r²SCAN0 predicts that ZnB12O14(OH)10 [No. 14] has a ΔHf of -2.12 eV/atom. HSE06+D3 gives monoclinic NaNiO2 a bulk modulus B of 142 GPa. In experiments on it, the bulk modulus is 119.6 GPa (monoclinic Jahn-Teller distorted layered, 290 K, high-pressure neutron powder diffraction). r²SCAN+rVV10 predicts that K2CuGa3Se6 [No. 15] has an atomic volume of 25.8 Å³ per atom. Experimentally, it has a volume of 26.18 Å³/atom (293 K, diffraction). rVV10 predicts that ReCl3 [No. 166] has an a-axis length of 10.435 angstrom and a unit cell dimension c of 19.475 angstrom. Experiment gives it a = 10.27, c = 20.37 Å. optB88-vdW predicts that hexagonal close-packed Lu has a polycrystalline shear modulus G of 33.7 GPa, a polycrystalline elastic modulus E of 82.5 GPa, an isotropic transverse contraction ratio of 0.225, a C11 of 95.6 GPa, a C12 of 29.4 GPa and a C13 of 25.0 GPa. When it is measured, the shear modulus is 27.1 GPa, the Young's modulus is 68.4 GPa (hcp, 300 K), the Poisson's ratio is 0.261 (hcp), the C11 is 86.2 GPa (single crystal), the C12 is 32 GPa (hcp, single crystal, 300 K) and the C13 is 27.8 GPa (hcp, single crystal, 198 K). r²SCANh predicts that Ti2SnC MAX phase has a C33 of 288 GPa, a C44 of 103 GPa and a C66 of 98.7 GPa. DFT-r2SCAN predicts that CdCl2-type NiI2 has an a-axis length of 3.962 angstrom and a unit cell dimension c of 20.430 angstrom. As measured, NiI2 (R-3m) has a = 3.9 Å (rhombohedral layered, hexagonal setting, XRD). rev-vdW-DF2 gives type-I clathrate Ba4Cu3Ge20 an a-axis length of 10.722 angstrom. In the lab, it shows a = 10.676 Å (diffraction). evGW0 predicts that BiO(IO3) [Pca21] (on the r2SCAN+rVV10 structure) has a calculated energy band gap of 4.04 eV. Experiment gives it an optical gap of 3.13 eV (orthorhombic, powder, 298 K, indirect, UV-vis diffuse reflectance). MS2 predicts that monoclinic LaVO4 (remark: without LO-TO splitting) has a highest optical phonon frequency at Γ of 893 cm⁻¹. Measurements on LaVO4 (P21/c) find a highest zone-centre phonon of 881 cm⁻¹ (monazite, infrared). PBE+D3 predicts that chalcopyrite MnGeP2 (remark: D3 may have made this false; in its own antiferromagnetic order) has a magnetic moment per atom of 0.00 μB per atom. vdW-DF2 gives cubic BaTiO3 [No. 221] an a-axis length of 4.088 angstrom. Experimentally, it has a = 4.006 Å (diffraction). DFT-HSE06 predicts that AlN (remark: without LO-TO splitting) has a highest optical phonon frequency at Γ of 745 cm⁻¹. Experimentally, AlN (F-43m) has a highest zone-centre phonon of 646 cm⁻¹ (film, infrared spectroscopic ellipsometry). PBE0 predicts that LuNi [Pnma] has a ΔHf of -0.44 eV/atom. Experiment gives it a formation enthalpy of -95 kJ/mol (give or take 0.023, by high-temperature direct synthesis calorimetry). rev-vdW-DF2 gives orthorhombic perovskite SrHfO3 [No. 62] an atomic volume of 13.7 Å³ per atom. PBE0 gives LaPO4 [No. 14] a ΔHf of -3.21 eV/atom. In the lab, it shows a formation enthalpy of -1912.5 kJ/mol (monoclinic, 298 K). DFT-HSE06 predicts that FeSi-type OsSi [No. 198] has a calculated minimum vertical gap between the valence and conduction bands of 1.20 eV. In experiments on OsSi (P213), the band gap is 0.34 eV (cubic). vdW-DF2 gives inverse spinel MgFe2O4 [No. 74] an a-axis length of 6.015 angstrom, a cell parameter along the b axis of 6.075 angstrom and a unit cell dimension c of 8.458 angstrom. vdW-DF-cx gives rock-salt SrTe [No. 225] an a-axis length of 6.628 angstrom. Experimentally, it has a = 6.65 Å (rock salt). rev-vdW-DF2 predicts that spinel MnFe2O4 has a bulk modulus B of 158 GPa. In the lab, MnFe2O4 (Fd-3m) shows a bulk modulus of 185 GPa (spinel). DFT-r2SCAN gives LiGdF4 [No. 88] a ΔHf of -4.01 eV/atom. vdW-DF3-opt2 gives CrAs [No. 62] a bulk modulus B of 96 GPa. B3LYP gives hcp Re [No. 194] a polycrystalline shear modulus G of 174 GPa, a polycrystalline elastic modulus E of 449 GPa, an isotropic transverse contraction ratio of 0.294, a C11 of 647 GPa, a C12 of 245 GPa and a C13 of 203 GPa. In the lab, it shows a shear modulus of 179 GPa (hcp, 298 K), a Young's modulus of 469 GPa (297 K), a Poisson's ratio of 0.296 (hcp), a C11 of 618.2 GPa (hexagonal, single crystal, 298 K), a C12 of 275.3 GPa (hexagonal, single crystal, 298 K) and a C13 of 207.8 GPa (hexagonal, single crystal, 298 K). DFT-PBEsol gives Eu [Im-3m] a local spin moment on Eu of 7.03 μB. In experiments on Eu (bcc, Im-3m), the ordered moment is 5.9 μB (for Eu, neutron diffraction).